[GGA-PBE] trigonal GeSi5 (P3m1), under 4 GPa pressure: calculated band gap = 0.47 eV
[optB86b-vdW] rhombohedral cesium germanium iodide (R3m): calculated band gap = 0.77 eV; vs lab value: band gap = 1.6 eV
[HSE] raspite-type lead tungstate, ε_[100] = +1%, uniaxial: calculated band gap = 3.67 eV; vs lab value: unstrained PbWO4 (P21/c): optical gap = 3.75 eV (6 K, exciton band from reflectance with Kramers-Kronig analysis)
[HSE06@PBE] wurtzite cadmium sulfide (P63mc), ε_[11-20] = +1%, uniaxial: calculated band gap = 2.10 eV; vs lab value: unstrained CdS (P63mc): band gap = 2.42 eV
[GGA-PBEsol] tetragonal Sr2ZrHfO6 (I4/m), ε_biax = +1.5% in the (110) plane: calculated band gap = 3.81 eV
[LDA+U] FePb2TaSe6 (Fm-3m): calculated band gap = 0.00 eV
[HSE06@PBE] tetragonal Pb2HfZrO6 (P4mm): calculated band gap = 3.26 eV
[HSE06@PBE] rhombohedral sodium lutetium sulfide (R-3m): calculated band gap = 3.36 eV
[GGA-PBE] rhombohedral Li2TaAsO6 (R3), lattice fixed to that of Li2TaNbO6: calculated band gap = 2.47 eV
[HSE06@PBE] trigonal MgBrI (P3m1), +1.6% [11-20] uniaxial strain, lateral dimensions fixed: calculated band gap = 4.15 eV
[r2SCANh] In2TeSe (Cm): calculated band gap = 1.13 eV
[HSE06@PBE] trigonal InGa3Al2As6 (P3m1), ε_biax = +1% in the (11-20) plane, all other strains zero: calculated band gap = 0.89 eV
[GGA-PBE] tetragonal LaYV2O6 (P4/mmm): calculated band gap = 0.00 eV
[LDA] vacancy-ordered double perovskite cesium zirconium iodide, ε_biax = +1.6% in the (001) plane, all other strains zero: calculated band gap = 1.50 eV
[HSE06@PBE] rhombohedral InAl2GaS6 (R3), ε_biax = +1.2% in the (11-20) plane: calculated band gap = 2.68 eV
[LAK] rhombohedral SrZrPd2Bi2 (R3m): calculated band gap = 0.19 eV